Benchmark for ZnH3CPO4 (R-3)

Volume: measured: 9.55 Å³/atom (296 K, diffraction) | calculated: DFT (r2SCAN) 9.59 Å³/atom; r2SCAN+rVV10 9.31 Å³/atom